Calculations on ordered Ga0.5Al0.5N (space group Cm, no. 8) (ε_biax = +2% in the (100) plane, all other strains zero) with PBEsol yield a calculated E_g (direct) of 2.604 eV. Calculations on ordered WSe1.5Te0.5 (space group P3m1, no. 156) (at 4 gigapascals) with PBE0@PBE yield a calculated E_g (direct) of 2.407 eV. Calculations on ordered Mg0.5Cd0.5Se0.25Te0.75 (space group Fmm2, no. 42) with PBE0@PBE yield a calculated E_g (direct) of 2.747 eV. With PBEsol0, we obtain for ordered Sb2Se1.5Te1.5 (space group Pm, no. 6) (-1% [100] uniaxial strain) a calculated E_g (direct) of 1.517 eV. With HSE06@PBE, we obtain for ordered Ga0.125Al0.875N (space group P3m1, no. 156) ((0001) in-plane biaxial strain of -1.5%) a calculated E_g (direct) of 4.754 eV. With revPBE+D3(BJ), we obtain for MgZnO2 (space group P3m1) a calculated E_g (direct) of 1.881 eV. When MgZnO2 (alloy, P63mc) is measured, the band gap is 4.5 eV (film). Calculations on MoTeSe (space group R3m) (+2% biaxial strain in the (0001) plane) with optB88-vdW yield a calculated E_g (direct) of 1.022 eV. With r2SCAN, we obtain for LuScSi2O7 (space group C2) a calculated E_g (direct) of 5.498 eV.